- monoclinic NaMg4LaP4 in P2/m: PBEsol+D3(BJ) (remark: doubtful: it includes the strain energy of another functional's geometry) formation energy -0.85 eV per atom
- Ge2SiN4 in Cc, -4.5% biaxial strain in the (010) plane, other dimensions held: DFT-PBEsol (remark: doubtful) mean electron effective mass 0.57 electron masses
- monoclinic Nb2TiVS8 in Cm: DFT (LDA) net magnetic moment 0.00 μB per atom
- monoclinic MgCd2Zn3O6 in Cm, +2.4% biaxial strain parallel to (100): mBJ hole mass (harmonic mean over directions) 1.167 m_e
- tetragonal Ga2AlP3 in I-4m2, -1.5% biaxial strain parallel to (001): DFT-PBEsol strain normal to the (001) plane 1.400 %
- Mg2PCl in R3m: GW (G0W0@PBEsol) calculated smallest direct gap 1.161 eV
- monoclinic ordered Sn0.25Ge0.375Si0.375 in Cm: DFT-PBE volume 25.3 Å³ per atom
- monoclinic Ba3SrCo4O12 in Pm, treated as non-magnetic: DFT-PBEsol energy relative to the ferromagnetic start 108.1 meV per Co atom
- hexagonal IrNiGe in P6_3/mmc: SevenNet-l3i5 (machine-learned potential) shear modulus (Hill average) 57.03 GPa, Young's modulus (Hill average) 158.3 GPa, elastic constant C11 327.8 GPa, elastic constant C12 199.4 GPa, elastic constant C13 183.3 GPa, elastic constant C33 328.1 GPa
- WMoZn12 in R-3m, -4.5% biaxial strain in the (0001) plane: DFT-PBE volume 15.2 Å³ per atom
- orthorhombic ordered Sn0.5Ge0.5O2 in Cmmm, +0.5% biaxial strain parallel to (001): DFT-PBEsol longest distance from O to its first shell of neighbours 2.092 Å, strain normal to the (001) plane -0.346 %
- tetragonal AlBN2 in P-4m2: HSE06@PBE calculated band gap 4.46 eV
- Si2GeN4 in P1, +1% uniaxial strain along [010]: HSE06@PBE calculated band gap 5.18 eV
- SnGe3TeSe3 in Pm: rVV10 calculated smallest direct gap 0.680 eV
- δ-MoN in P63mc, -3.6% biaxial strain in the (0001) plane: SevenNet-l3i5 (machine-learned potential) volume 9.8 Å³ per atom [expt.: unstrained MoN (P63mc): volume 10.01 Å³/atom (diffraction)]
- monoclinic ordered In0.75Ga0.25N in Pm, +1% [010] uniaxial strain: GFN1-xTB (tight binding) volume 16.2 Å³ per atom
- tetragonal Ba2Co2OS2F2 in I4/mmm: DFT-PBEsol density 5.618 g/cm³, mean distance to the nearest neighbour 2.381 Å, lattice constant a 4.002 Å, mean distance from the Co site to its 2 nearest neighbours 2.001 Å
- cubic Ba2ZrTiO6 in Fm-3m: DFT-PBEsol lattice constant a 8.142 Å, density 6.273 g/cm³, mean distance to the nearest neighbour 2.169 Å, shortest distance from Zr to its first shell of neighbours 2.095 Å, longest distance from Zr to its first shell of neighbours 2.095 Å
- NbTaSi2 in P4/mmm: DFT-PBE density of states within about 0.2 eV of the Fermi level 0.646 states/eV per atom, mean Fermi velocity 5.581 10⁵ m/s, shear modulus (Hill average) 64.43 GPa, Young's modulus (Hill average) 170.0 GPa, elastic constant C11 241.9 GPa, elastic constant C12 183.2 GPa
- monoclinic HfSSe in C2/m: PET-MAD-S 1.6+D3(BJ) (machine-learned potential) lowest optical phonon at the zone centre (negative if imaginary) 56.08 cm⁻¹
- rhombohedral MoSn3S7Te in R3m: DFT (r2SCAN) calculated band gap 0.00 eV
- orthorhombic ordered In0.625Ga0.375 in Pmmm, [001]–[010] shear strain: +6.75%: DFT-PBEsol (remark: doubtful) density of states within about 0.2 eV of the Fermi level 0.402 states/eV per atom, energy relative to the unstrained cell 1.010 meV/atom
- HfZrSnSe6 in P3m1, +2% biaxial strain in the (0001) plane: PBE0@PBE calculated smallest direct gap 2.501 eV
- trigonal PbHgSe2 in P3m1: rVV10 formation energy -0.20 eV per atom